Relaxed structures from a DFT study of Rh on Ca's site in CaF2 (Fm-3m)

They can include metastable forms and reference structures, such as a clean host or a free molecule. Learned potentials proposed many of the starting structures, and made any amorphous part.

A periodic cell (Ca19F40Rh, net moment 3 μB), relaxed in DD-RSH-CAM:
60
Lattice="-2.7192 5.4383 8.1575 8.1575 5.4383 2.7192 -8.1575 5.4383 -2.7192" pbc="T T T"
F -4.083 4.076 -1.357
F -6.814 6.785 -1.373
F -4.081 6.801 -1.357
Ca -2.709 2.712 0.003
Ca -5.442 5.44 -0.009
Ca 0.001 5.439 0.001
Ca -2.708 8.167 0.002
Rh 0.001 10.876 0.002
F -1.34 9.531 1.345
F 1.345 9.533 1.344
F -4.076 4.08 1.361
F -1.357 4.075 1.364
F 1.363 4.077 1.363
F -6.794 6.8 1.353
F -4.075 6.801 1.363
F -1.358 6.8 1.361
F 1.364 6.804 1.36
F -4.073 9.519 1.359
Ca 0.001 2.712 2.711
Ca -2.719 5.439 2.721
Ca 2.722 5.442 2.721
Ca -5.436 8.158 2.721
Ca 0 8.163 2.713
Ca -2.708 10.876 2.714
F -1.359 4.076 4.084
F 1.36 4.079 4.079
F -4.08 6.798 4.089
F -1.36 6.8 4.083
F 1.361 6.798 4.081
F 4.087 6.8 4.082
F 6.816 6.785 4.067
F -9.533 9.532 4.092
F -6.804 9.516 4.077
F -4.078 9.519 4.078
F -1.357 9.517 4.076
F 1.362 9.518 4.07
F -4.077 12.238 4.08
F -1.359 12.241 4.075
Ca -0.009 5.441 5.444
Ca -2.718 8.154 5.445
Ca 2.719 8.158 5.438
Ca -5.439 10.875 5.438
Ca 0.001 10.878 5.437
Ca -2.718 13.605 5.447
F -4.061 6.783 6.816
F -1.377 6.785 6.814
F 1.356 6.798 6.8
F -4.081 9.513 6.799
F -1.36 9.517 6.798
F 1.357 9.516 6.796
F 4.077 9.516 6.806
F -4.08 12.24 6.796
F -1.361 12.242 6.795
F 1.359 12.237 6.798
Ca -0.009 8.15 8.158
Ca 2.725 10.877 8.167
Ca -0.008 13.605 8.156
F 1.364 9.515 9.516
F 4.096 9.531 9.531
F 1.366 12.241 9.516

A periodic cell (Ca19F40Rh, charge -1, net moment 2 μB), relaxed in DD-RSH-CAM:
60
Lattice="-2.7192 5.4383 8.1575 8.1575 5.4383 2.7192 -8.1575 5.4383 -2.7192" pbc="T T T"
F -6.719 6.872 -1.327
Rh 0.001 0.001 0.001
Ca -2.7 2.691 -0.005
Ca -5.455 5.434 -0.021
Ca 0.001 5.439 0.001
Ca -2.727 8.151 0.009
F -1.361 4.048 1.339
F -4.078 4.07 1.345
F -1.365 6.718 1.316
F 1.344 4.095 1.373
F 4.055 4.09 1.366
F -6.799 6.791 1.374
F -4.095 6.793 1.351
F 1.349 6.787 1.365
F 4.065 6.798 1.369
F 1.389 9.445 1.441
F -4.169 9.526 1.35
F -1.581 9.302 1.575
Ca -0.009 2.694 2.702
Ca -2.721 5.427 2.69
Ca 2.693 5.437 2.717
Ca -5.447 8.158 2.718
Ca -0.022 8.156 2.723
Ca -2.719 10.864 2.732
F -1.375 4.08 4.044
F -4.083 6.794 4.047
F -1.383 6.782 3.996
F -9.435 9.508 4.003
F 1.326 4.071 4.08
F 1.352 6.803 4.084
F 4.049 6.793 4.077
F -6.766 9.523 4.082
F -4.069 9.513 4.075
F 1.365 9.523 4.112
F -4.043 12.246 4.079
F -1.342 12.237 4.115
F 6.718 6.808 4.156
F -1.334 9.534 4.163
Ca 0.002 5.453 5.427
Ca -2.695 8.16 5.436
Ca 2.729 8.159 5.441
Ca -5.41 10.879 5.442
Ca 0.004 10.889 5.469
Ca -2.708 13.622 5.457
F -1.137 7.015 6.585
F -4.106 6.871 6.718
F 1.452 6.79 6.809
F -6.782 9.519 6.79
F -4.067 9.53 6.794
F 1.377 9.524 6.808
F 4.081 9.526 6.785
F -1.353 9.598 6.843
F -6.772 12.227 6.793
F -4.062 12.222 6.786
F 1.361 12.246 6.814
F -1.357 12.269 6.819
Ca 0.01 8.165 8.15
Ca 2.738 10.882 8.18
Ca -0.017 13.625 8.164
F 4.002 9.445 9.486

A periodic cell (Ca19F40Rh, charge -2, net moment 1 μB), relaxed in DD-RSH-CAM:
60
Lattice="-2.7192 5.4383 8.1575 8.1575 5.4383 2.7192 -8.1575 5.4383 -2.7192" pbc="T T T"
F -6.624 6.951 -1.192
Ca -2.735 2.723 0.036
Ca -5.465 5.438 -0.016
Ca -0.004 5.438 0.002
Ca -2.735 8.153 0.036
F -4.101 4.083 1.342
F -1.383 4.119 1.324
F -4.101 6.793 1.342
F -1.383 6.757 1.324
F 1.311 4.113 1.381
F 3.996 4.099 1.403
F -6.809 6.787 1.441
F 1.311 6.763 1.381
F 3.996 6.777 1.403
F -4.165 9.525 1.371
F -1.537 9.363 1.52
F 1.534 9.363 1.528
Ca -0.011 2.671 2.691
Ca -2.721 5.438 2.727
Ca 2.669 5.438 2.734
Ca -5.455 8.166 2.725
Ca -0.011 8.205 2.691
Ca -2.691 10.876 2.703
F -9.252 9.285 3.933
F -1.35 4.057 3.979
F -4.1 6.814 3.988
F -1.349 6.818 3.98
F 1.321 4.074 4.09
F 1.321 6.802 4.091
F 3.993 6.789 4.09
F -6.698 9.53 4.094
F -4.029 9.513 4.075
F -4.029 12.24 4.075
F 6.621 6.951 4.239
F -1.34 9.532 4.156
F 1.348 9.527 4.16
F -1.34 12.22 4.156
Ca -0.037 5.438 5.425
Ca -2.702 8.115 5.432
Ca 2.703 8.148 5.444
Ca -5.382 10.876 5.442
Ca -2.702 13.638 5.432
Ca -0.004 10.876 5.492
F -4.327 7.03 6.649
F -1.095 7.029 6.653
F 4.057 9.5 6.707
F 1.459 6.785 6.813
F -6.718 9.53 6.797
F 1.37 9.518 6.846
F -4.026 9.558 6.789
F -6.718 12.222 6.797
F -4.026 12.195 6.79
F 1.37 12.235 6.846
Rh -2.711 5.438 6.923
F -1.345 9.559 6.851
F -1.345 12.193 6.851
Ca 0.019 8.16 8.214
Ca 2.759 10.876 8.157
Ca 0.02 13.592 8.214
F 3.831 9.285 9.369

A periodic cell (Ca19F40Rh, charge -3), relaxed in DD-RSH-CAM:
60
Lattice="-2.7192 5.4383 8.1575 8.1575 5.4383 2.7192 -8.1575 5.4383 -2.7192" pbc="T T T"
Ca -2.756 2.748 -0.069
Ca -5.581 5.44 -0.121
Ca -2.697 8.192 -0.044
Rh 0.85 0.815 0.439
F -1.385 4.172 1.236
F -4.111 4.099 1.277
F 1.265 6.664 1.329
F -4.073 6.825 1.286
F -1.37 6.779 1.29
F 3.983 6.801 1.329
F -4.162 9.552 1.332
F 1.355 4.078 1.381
F 4.028 4.131 1.374
F -6.727 6.885 1.431
F -1.591 9.325 1.496
F 1.772 9.019 1.727
F 0.246 11.114 2.306
Ca -0.039 2.566 2.585
Ca -2.721 5.445 2.613
Ca 2.628 5.455 2.694
Ca -5.41 8.191 2.678
Ca -0.028 8.246 2.698
Ca -2.644 10.87 2.703
F -9.329 9.308 3.835
F -1.392 4.097 3.942
F -4.072 6.797 3.969
F -1.412 6.799 4.019
F 3.864 6.786 4.019
F -6.706 9.549 4.033
F -4.041 9.527 4.046
F -4.062 12.253 4.033
F 1.318 4.099 4.069
F 1.244 6.817 4.063
F -1.373 9.511 4.157
F 1.342 9.525 4.228
F -1.371 12.235 4.208
F 6.284 7.162 4.37
Ca -0.028 5.414 5.409
Ca 2.715 8.171 5.386
Ca -5.408 10.92 5.399
Ca 0.021 10.907 5.417
Ca -2.712 13.631 5.405
Ca -2.727 8.135 5.457
F -4.306 6.983 6.572
F 1.415 6.819 6.742
F -1.277 6.852 6.668
F 4.082 9.541 6.683
F -6.662 9.569 6.701
F -4.019 9.578 6.719
F -4.002 12.213 6.748
F -1.311 9.527 6.789
F 1.394 9.549 6.83
F -1.318 12.179 6.835
F -6.667 12.303 6.759
F 1.389 12.264 6.796
Ca -2.699 10.846 8.126
Ca 0.011 13.625 8.119
Ca 0.018 8.166 8.165
Ca 2.724 10.885 8.151
F 3.928 9.381 9.309

A periodic cell (Ca19F40Rh, charge -4, net moment 1 μB), relaxed in DD-RSH-CAM with forces of up to 0.11 eV/Å left:
60
Lattice="-2.7192 5.4383 8.1575 8.1575 5.4383 2.7192 -8.1575 5.4383 -2.7192" pbc="T T T"
Rh -7.505 5.85 -1.98
Ca -5.49 5.572 -0.055
F -5.573 7.977 -0.097
Ca -2.761 2.713 -0.023
Ca -2.829 8.19 -0.041
F -1.491 4.248 1.16
F -1.373 6.818 1.236
F -4.171 4.046 1.307
F 1.18 4.149 1.337
F -3.989 6.733 1.39
F 1.291 6.711 1.355
F 3.976 6.802 1.382
F -4.124 9.588 1.389
F -1.598 9.335 1.492
F -6.835 6.682 1.595
F 1.636 9.186 1.64
Ca -2.729 5.372 2.636
Ca -5.434 8.13 2.582
Ca 0.093 2.561 2.692
Ca 2.608 5.329 2.692
Ca -0.05 8.178 2.682
Ca -2.658 10.883 2.711
F -1.464 6.739 3.892
F -9.352 9.331 3.856
F -1.405 4.048 3.965
F 3.848 6.74 4.008
F -4.12 6.761 3.998
F 1.235 6.775 4.035
F -4.04 9.48 4.021
F -4.025 12.223 4.023
F -6.703 9.429 4.063
F -1.382 9.478 4.144
F 1.267 4.112 4.163
F 1.283 9.455 4.206
F -1.34 12.145 4.257
F 6.222 7.313 4.56
Ca -2.737 8.115 5.431
Ca 2.677 8.114 5.394
Ca -5.379 10.831 5.376
Ca -2.707 13.591 5.414
Ca -0.03 5.431 5.45
Ca -0.017 10.797 5.532
F -0.938 7.222 6.297
F -4.289 6.934 6.61
F 1.528 6.656 6.708
F -6.679 9.519 6.738
F -4.041 9.524 6.701
F 4.063 9.502 6.705
F -6.594 12.199 6.679
F -3.997 12.168 6.692
F 1.371 9.439 6.838
F -1.403 9.613 6.854
F -1.339 12.225 6.868
F 1.348 12.179 6.882
Ca -2.76 10.899 8.119
Ca 2.717 10.853 8.154
Ca 0.002 13.616 8.159
Ca -0.119 8.051 8.296
F 3.904 9.326 9.325
F 1.323 9.63 9.474

A periodic cell (Ca19F40Rh, charge -5), relaxed in DD-RSH-CAM with forces of up to 0.14 eV/Å left:
60
Lattice="-2.7192 5.4383 8.1575 8.1575 5.4383 2.7192 -8.1575 5.4383 -2.7192" pbc="T T T"
F -4.004 4.017 -1.258
F -6.532 6.984 -0.971
Ca -2.348 2.567 -0.235
Ca -5.416 5.345 0.012
Ca -2.795 8.104 -0.028
Ca 0.014 5.47 0.063
F -4.059 6.691 1.232
F -1.42 4.097 1.271
F -1.36 6.751 1.304
F -4.153 3.949 1.377
F 1.392 6.752 1.407
F -4.18 9.388 1.397
F 3.788 3.854 1.469
F 1.174 4.133 1.501
F -6.785 6.678 1.545
F -1.569 9.324 1.512
F 1.513 9.314 1.542
F 4.112 6.559 1.579
Ca -2.759 5.313 2.623
Ca -2.757 10.843 2.726
Ca -0.025 2.651 2.759
Ca 2.639 5.306 2.797
Ca -5.511 8.114 2.85
Ca -0.046 8.171 2.777
F -4.18 6.581 3.731
F -1.505 6.787 3.827
F -9.208 9.212 3.909
F -1.362 4.086 3.977
F 1.258 6.674 4.024
F -4.027 9.509 4.003
F 1.37 9.489 4.135
F -1.358 9.649 4.08
F 1.311 3.951 4.166
F -6.725 9.487 4.159
F -4.037 12.179 4.177
F 3.837 6.592 4.266
F -1.306 12.252 4.257
F 6.475 7 4.412
Ca -0.323 5.62 5.529
Ca -2.658 8.098 5.502
Ca 2.591 8.06 5.509
Ca -5.376 10.75 5.471
Ca -2.708 13.647 5.518
F -5.125 7.842 5.643
Ca 0.011 10.75 5.554
F -0.216 7.956 5.673
F 4.139 9.382 6.708
F -3.921 9.681 6.798
F -6.706 12.065 6.771
F -4.039 12.205 6.838
F 1.44 6.633 6.898
F 1.509 9.538 6.925
F -1.392 12.211 6.908
F 1.249 12.153 6.869
F -1.296 9.702 7.013
Rh -2.643 6.186 7.294
Ca -0.194 8.026 8.074
Ca 2.958 10.993 8.181
Ca 0.095 13.556 8.238
F 3.717 9.229 9.302

A periodic cell (Ca19F40Rh, charge +2, net moment 1 μB), relaxed in HSE06 with forces of up to 0.14 eV/Å left:
60
Lattice="-2.7192 5.4383 8.1575 8.1575 5.4383 2.7192 -8.1575 5.4383 -2.7192" pbc="T T T"
F -6.985 6.642 -1.7
F -4.212 4.064 -1.319
F -4.205 6.801 -1.319
Rh 0.003 0.003 0.003
Ca -2.768 2.762 0.021
Ca -5.402 5.442 0.077
Ca -2.778 8.089 0.075
F -6.789 6.824 1.248
F 1.012 9.68 1.183
F 1.413 6.849 1.341
F -4.132 9.494 1.348
F -1.357 3.931 1.408
F 1.41 4.027 1.369
F -4.059 4.086 1.408
F -1.358 6.671 1.36
F -4.088 6.769 1.45
F -1.471 9.361 1.455
Ca 2.77 5.434 2.713
Ca -0.045 8.103 2.736
Ca -5.452 8.18 2.739
Ca -2.775 10.785 2.743
Ca 0.023 2.794 2.79
Ca -2.719 5.423 2.795
F 6.949 6.416 3.911
F 1.368 9.506 3.96
F -1.374 12.245 3.955
F 1.359 4.112 4.085
F -1.36 6.795 4.054
F 1.411 6.804 4.056
F 4.181 6.796 4.069
F -6.9 9.519 4.091
F -4.129 9.51 4.104
F -1.356 9.521 4.103
F -4.077 12.208 4.073
F -1.344 4.072 4.203
F -4.086 6.809 4.201
F -9.67 9.9 4.249
Ca 0.055 5.53 5.42
Ca 2.737 8.139 5.42
Ca -2.67 8.216 5.423
Ca -5.483 10.883 5.442
Ca -0.001 10.896 5.364
Ca -2.739 13.517 5.37
F -1.244 6.958 6.7
F 1.37 9.547 6.707
F 1.417 6.823 6.81
F -4.133 9.466 6.821
F -1.358 9.646 6.798
F 1.343 12.232 6.75
F -4.13 12.29 6.791
F -1.359 12.387 6.751
F 4.073 9.493 6.913
F -3.729 6.634 6.976
Ca 0.059 8.227 8.083
Ca 2.681 10.874 8.083
Ca 0.049 13.55 8.139
Ca -2.717 10.879 8.155
F 1.488 9.513 9.477
F 1.496 12.254 9.478
F 4.268 9.676 9.86

A periodic cell (Ca19F40Rh, charge -4, atomic moments summing to 0.8 μB), relaxed in r2SCAN:
60
Lattice="-2.7192 5.4383 8.1575 8.1575 5.4383 2.7192 -8.1575 5.4383 -2.7192" pbc="T T T"
Rh -7.447 5.924 -1.926
Ca -5.506 5.602 -0.075
F -5.552 8.011 -0.078
Ca -2.764 2.705 -0.033
Ca -2.818 8.198 -0.046
F -1.464 4.214 1.184
F -4.164 4.042 1.309
F 1.189 4.153 1.324
F -1.368 6.82 1.256
F 1.312 6.756 1.348
F -3.977 6.742 1.402
F 3.984 6.798 1.366
F -1.545 9.374 1.437
F -4.097 9.593 1.394
F 1.518 9.308 1.524
F -6.833 6.676 1.598
Ca -2.721 5.359 2.645
Ca -5.432 8.132 2.586
Ca 0.136 2.511 2.673
Ca 2.617 5.319 2.689
Ca -0.053 8.191 2.678
Ca -2.643 10.877 2.7
F -1.448 6.74 3.917
F -9.407 9.366 3.902
F -1.386 4.028 3.971
F 3.883 6.74 4.005
F -4.115 6.76 4.016
F 1.247 6.776 4.032
F -4.049 9.476 4.022
F -4.039 12.224 4.019
F -6.726 9.438 4.055
F -1.389 9.466 4.138
F 1.271 4.11 4.161
F 1.3 9.461 4.151
F -1.345 12.143 4.236
F 6.295 7.26 4.493
Ca -0.049 5.417 5.449
Ca -2.753 8.101 5.438
Ca 2.674 8.114 5.392
Ca -5.399 10.832 5.369
Ca -2.71 13.6 5.412
Ca -0.017 10.783 5.527
F -1.028 7.14 6.379
F 1.478 6.682 6.726
F -4.24 6.886 6.669
F -6.733 9.523 6.75
F -4.073 9.515 6.714
F 4.059 9.498 6.715
F -6.593 12.189 6.694
F -4.017 12.18 6.703
F 1.359 9.429 6.83
F -1.418 9.571 6.845
F -1.344 12.222 6.848
F 1.352 12.196 6.87
Ca -2.76 10.898 8.118
Ca -0.012 13.633 8.148
Ca 2.724 10.85 8.16
Ca -0.137 7.992 8.328
F 3.944 9.355 9.356
F 1.331 9.617 9.459

A periodic cell (Ca19F40Rh, charge +2, net moment 1 μB), relaxed in DD-RSH-CAM:
60
Lattice="-2.7192 5.4383 8.1575 8.1575 5.4383 2.7192 -8.1575 5.4383 -2.7192" pbc="T T T"
Rh -8.157 5.438 -2.717
F -6.995 6.629 -1.792
F -4.236 4.058 -1.306
F -4.208 6.797 -1.311
Ca -2.783 2.783 0.022
Ca 0.001 5.439 0.001
Ca -5.388 5.449 0.099
Ca -2.78 8.079 0.086
F -6.791 6.833 1.236
F 0.912 9.684 1.173
F -1.359 6.626 1.35
F 1.424 6.851 1.333
F -4.172 9.495 1.34
F -1.366 3.897 1.416
F 1.405 4.024 1.379
F -4.063 4.087 1.414
F -4.093 6.767 1.46
F -1.58 9.249 1.554
Ca 2.758 5.432 2.709
Ca -0.065 8.095 2.734
Ca -5.453 8.184 2.741
Ca -2.774 10.761 2.734
Ca 0.021 2.826 2.815
Ca -2.715 5.422 2.799
F 6.955 6.314 3.896
F -1.369 12.246 3.947
F -1.368 6.786 4.031
F 1.371 9.515 3.953
F 1.35 4.122 4.098
F 1.413 6.809 4.056
F 4.179 6.798 4.055
F -6.896 9.519 4.104
F -4.131 9.508 4.102
F -1.35 9.53 4.129
F -4.067 12.194 4.061
F -1.348 4.07 4.212
F -4.088 6.802 4.207
F -9.672 10.004 4.263
Ca -2.739 13.491 5.344
Ca 0.057 5.555 5.425
Ca 2.736 8.132 5.418
Ca -2.652 8.223 5.425
Ca -0.003 10.894 5.36
Ca -5.475 10.884 5.45
F -1.138 7.067 6.605
F 1.376 9.55 6.699
F 1.346 12.229 6.745
F -1.351 12.419 6.743
F 1.454 6.822 6.819
F -4.141 9.466 6.826
F -1.358 9.69 6.809
F -4.122 12.293 6.78
F 4.074 9.484 6.923
F -3.628 6.633 6.987
Ca 0.064 8.239 8.073
Ca 2.67 10.868 8.06
Ca 0.065 13.534 8.137
F 1.491 9.52 9.47
F 1.519 12.259 9.465
F 4.277 9.688 9.95

A periodic cell (Ca19F40Rh, charge -4, atomic moments summing to 0.8 μB), relaxed in r2SCAN with forces of up to 0.11 eV/Å left:
60
Lattice="-2.7192 5.4383 8.1575 8.1575 5.4383 2.7192 -8.1575 5.4383 -2.7192" pbc="T T T"
Rh -7.475 5.93 -1.934
Ca -5.504 5.6 -0.076
F -5.556 8.009 -0.085
Ca -2.763 2.703 -0.033
Ca -2.813 8.191 -0.045
F -1.478 4.235 1.166
F -4.168 4.043 1.308
F 1.181 4.162 1.331
F -1.365 6.821 1.259
F 1.315 6.756 1.348
F -3.978 6.739 1.4
F 3.988 6.793 1.368
F -1.546 9.373 1.437
F -4.096 9.587 1.391
F 1.514 9.305 1.52
F -6.825 6.673 1.599
Ca -2.725 5.363 2.646
Ca -5.427 8.131 2.595
Ca 0.133 2.512 2.678
Ca 2.619 5.319 2.693
Ca -0.054 8.186 2.678
Ca -2.642 10.877 2.704
F -1.45 6.733 3.916
F -9.403 9.368 3.899
F -1.386 4.029 3.969
F 3.881 6.735 4.003
F -4.115 6.758 4.019
F 1.249 6.772 4.029
F -4.052 9.475 4.02
F -4.035 12.222 4.023
F -6.73 9.434 4.06
F -1.384 9.463 4.136
F 1.275 4.107 4.164
F 1.298 9.452 4.155
F -1.339 12.139 4.245
F 6.255 7.307 4.543
Ca -0.044 5.417 5.445
Ca -2.753 8.105 5.432
Ca 2.679 8.109 5.39
Ca -5.393 10.823 5.369
Ca -2.708 13.596 5.414
Ca -0.014 10.783 5.525
F -1.004 7.16 6.36
F 1.494 6.67 6.716
F -4.243 6.889 6.664
F -4.066 9.515 6.711
F 4.062 9.494 6.712
F -6.595 12.187 6.687
F -4.02 12.181 6.707
F 1.36 9.425 6.828
F -6.731 9.52 6.752
F -1.342 12.225 6.849
F -1.413 9.582 6.85
F 1.352 12.188 6.868
Ca -2.759 10.907 8.115
Ca 2.725 10.853 8.157
Ca -0.007 13.623 8.152
Ca -0.143 7.997 8.328
F 3.935 9.349 9.348
F 1.331 9.616 9.459

A periodic cell (Ca19F40Rh, charge +2, atomic moments summing to 1 μB), relaxed in r2SCAN:
60
Lattice="-2.7192 5.4383 8.1575 8.1575 5.4383 2.7192 -8.1575 5.4383 -2.7192" pbc="T T T"
F -4.08 6.799 -1.358
F -4.185 4.068 -1.34
F -6.764 6.87 -1.317
Rh 0.001 0.001 0
Ca -2.767 2.775 0.018
Ca -5.414 5.504 0.045
Ca -2.733 8.109 -0.034
F -1.189 9.673 1.068
F 1.2 9.826 1.203
F -1.36 4.029 1.402
F -4.077 4.101 1.369
F 1.371 4.156 1.359
F -6.799 6.819 1.381
F -4.056 6.801 1.406
F -1.344 6.842 1.403
F 1.401 6.906 1.355
F -3.976 9.503 1.364
Ca 2.785 5.453 2.716
Ca -5.424 8.146 2.734
Ca -2.777 10.877 2.747
Ca 0.061 2.775 2.763
Ca -2.71 5.431 2.765
Ca 0.017 8.118 2.754
F 7.086 6.641 3.907
F -1.389 9.502 3.963
F 1.356 9.518 3.985
F -1.391 12.244 3.968
F 1.433 4.103 4.085
F 1.399 6.791 4.062
F 4.177 6.816 4.082
F -6.896 9.498 4.073
F -4.116 9.522 4.093
F -4.151 12.21 4.071
F -1.327 4.069 4.188
F -4.073 6.796 4.17
F -1.329 6.812 4.192
F -9.805 9.672 4.249
Ca 0.059 5.437 5.409
Ca -2.735 8.196 5.403
Ca 2.706 8.167 5.422
Ca -5.502 10.86 5.44
Ca -0.008 10.882 5.39
Ca -2.779 13.538 5.391
F 1.259 6.81 6.792
F -4.119 9.407 6.8
F -1.373 9.471 6.752
F 1.338 9.513 6.75
F 4.081 9.495 6.775
F -4.089 12.157 6.797
F 1.359 12.212 6.787
F -1.358 12.285 6.754
F -3.918 6.486 6.952
F -1.528 6.64 7.087
Ca 2.697 10.81 8.111
Ca 0.05 13.538 8.137
Ca 0.013 8.204 8.19
Ca -2.718 10.874 8.156
F 4.046 9.443 9.473
F 1.362 9.514 9.513
F 1.467 12.246 9.496

A periodic cell (Ca19F40Rh, charge +2, atomic moments summing to 1 μB), relaxed in r2SCAN:
60
Lattice="-2.7192 5.4383 8.1575 8.1575 5.4383 2.7192 -8.1575 5.4383 -2.7192" pbc="T T T"
Rh -8.156 5.437 -2.719
F -6.957 6.489 -1.516
F -4.08 4.078 -1.357
F -4.186 6.809 -1.34
Ca -2.732 2.768 -0.034
Ca -5.414 5.373 0.046
Ca -2.767 8.101 0.018
F -1.071 9.674 1.188
F -6.802 6.798 1.266
F -1.344 4.034 1.403
F 1.401 3.971 1.354
F -4.056 4.076 1.406
F 1.371 6.72 1.36
F -4.076 6.776 1.37
F -1.361 6.847 1.402
F 1.394 9.445 1.402
F -3.98 9.5 1.363
Ca 2.785 5.424 2.716
Ca -5.452 8.149 2.703
Ca -2.777 10.876 2.747
Ca 0.018 2.759 2.753
Ca -2.71 5.444 2.765
Ca 0.061 8.102 2.764
F 6.967 6.641 3.787
F -1.391 9.51 3.968
F -1.389 12.252 3.963
F 1.399 4.086 4.062
F -4.076 6.82 4.055
F 1.433 6.773 4.085
F 4.182 6.812 4.083
F -6.899 9.504 4.072
F -4.151 9.544 4.071
F 1.358 9.496 4.101
F -4.116 12.231 4.093
F -1.329 4.064 4.192
F -1.327 6.807 4.188
F -9.685 9.675 4.368
Ca 0.059 5.439 5.409
Ca -2.779 8.215 5.391
Ca -5.503 10.893 5.44
Ca -0.008 10.873 5.39
Ca -2.735 13.557 5.403
Ca 2.734 8.168 5.453
F 1.262 6.816 6.793
F -4.111 6.872 6.753
F -1.358 9.469 6.754
F 1.358 9.541 6.786
F -4.089 9.596 6.796
F 1.339 12.241 6.75
F -4.119 12.345 6.801
F -1.373 12.282 6.752
F 4.084 9.518 6.89
F -1.648 6.643 6.968
Ca 0.05 8.215 8.137
Ca 2.697 10.942 8.11
Ca -2.718 10.879 8.156
Ca 0.013 13.549 8.19
F 1.468 9.507 9.496
F 1.362 12.239 9.512
F 4.239 9.829 9.671

A periodic cell (Ca19F40Rh, charge -2, atomic moments summing to 1.1 μB), relaxed in r2SCAN:
60
Lattice="-2.7192 5.4383 8.1575 8.1575 5.4383 2.7192 -8.1575 5.4383 -2.7192" pbc="T T T"
F -6.685 7.013 -1.113
Ca -2.678 2.665 -0.008
Ca -5.42 5.438 -0.048
Ca -2.677 8.211 -0.008
F -4.088 4.066 1.327
F -1.38 4.108 1.324
F -4.088 6.81 1.328
F -1.38 6.768 1.323
F -4.139 9.529 1.347
F 1.312 4.112 1.37
F 4.018 4.092 1.38
F -6.816 6.783 1.441
F 1.312 6.763 1.37
F 4.018 6.784 1.38
F -1.479 9.399 1.5
F 1.474 9.3 1.607
Ca -0.06 2.727 2.741
Ca -2.742 5.438 2.671
Ca 2.666 5.438 2.71
Ca -5.446 8.148 2.698
Ca -0.06 8.149 2.741
Ca -2.691 10.877 2.69
F -9.404 9.299 3.851
F -1.411 4.099 4.013
F -4.097 6.789 4.008
F -1.411 6.776 4.013
F 1.319 4.078 4.087
F 1.318 6.798 4.087
F 4.018 6.786 4.067
F -6.72 9.495 4.051
F -4.071 9.523 4.051
F -1.362 9.528 4.149
F -4.072 12.23 4.05
F -1.362 12.224 4.149
F 6.677 6.916 4.219
F 1.341 9.532 4.161
Ca -2.768 8.166 5.423
Ca 2.711 8.167 5.417
Rh -9.619 10.877 5.446
Ca -5.46 10.876 5.434
Ca -2.767 13.585 5.423
Ca -0.008 5.438 5.485
Ca -0.005 10.876 5.498
F -1.246 7.016 6.568
F -4.195 6.913 6.658
F 4.061 9.525 6.728
F 1.438 6.818 6.771
F -6.703 9.487 6.813
F -1.361 9.549 6.841
F 1.364 9.51 6.839
F -4.057 9.552 6.778
F -4.057 12.2 6.778
F -1.361 12.203 6.841
F 1.365 12.242 6.839
F -6.704 12.265 6.813
Ca 0.002 8.109 8.173
Ca -2.723 10.876 8.153
Ca 2.734 10.876 8.194
Ca 0.002 13.644 8.173
F 3.963 9.4 9.376

A periodic cell (Ca19F40Rh, charge -4, atomic moments summing to 0.8 μB), relaxed in r2SCAN:
60
Lattice="-2.7192 5.4383 8.1575 8.1575 5.4383 2.7192 -8.1575 5.4383 -2.7192" pbc="T T T"
Rh -7.291 6.063 -2.185
Ca -5.471 5.597 -0.157
F -5.54 8.032 -0.084
Ca -2.758 2.696 -0.027
Ca -2.768 8.218 -0.028
F -1.424 4.165 1.226
F -4.148 4.048 1.306
F 1.242 4.175 1.298
F 1.29 6.723 1.342
F -1.368 6.799 1.284
F -3.97 6.739 1.381
F 3.972 6.803 1.365
F -4.082 9.586 1.408
F -6.848 6.648 1.511
F -1.493 9.397 1.462
F 1.665 9.154 1.733
Ca 0.14 2.535 2.564
Ca -2.71 5.371 2.649
Ca -5.456 8.109 2.551
Ca 2.624 5.328 2.702
Ca -0.041 8.159 2.705
Ca -2.675 10.865 2.717
F -9.408 9.33 3.903
F -1.398 4.038 3.977
F -1.429 6.747 3.987
F 3.889 6.747 4.027
F -4.098 6.761 3.996
F -6.729 9.467 4.038
F -4.073 9.468 4.026
F -4.06 12.226 4.021
F 1.25 4.103 4.145
F 1.254 6.756 4.056
F -1.407 9.47 4.138
F 1.244 9.436 4.228
F -1.351 12.145 4.206
F 6.354 7.14 4.415
Ca -2.762 8.107 5.449
Ca 2.674 8.135 5.388
Ca -5.405 10.849 5.359
Ca -2.706 13.597 5.402
Ca -0.059 5.405 5.475
Ca -0.017 10.811 5.523
F -4.27 6.911 6.644
F -1.239 6.952 6.564
F 1.424 6.748 6.733
F -6.677 9.531 6.735
F -4.057 9.536 6.721
F 4.061 9.5 6.706
F -6.543 12.225 6.707
F -3.993 12.194 6.719
F -1.385 9.524 6.813
F -1.333 12.198 6.846
F 1.367 12.229 6.839
F 1.367 9.471 6.856
Ca -2.75 10.879 8.112
Ca 2.73 10.871 8.15
Ca -0.017 13.651 8.174
Ca -0.066 8.055 8.334
F 3.964 9.375 9.346
F 1.374 9.639 9.491
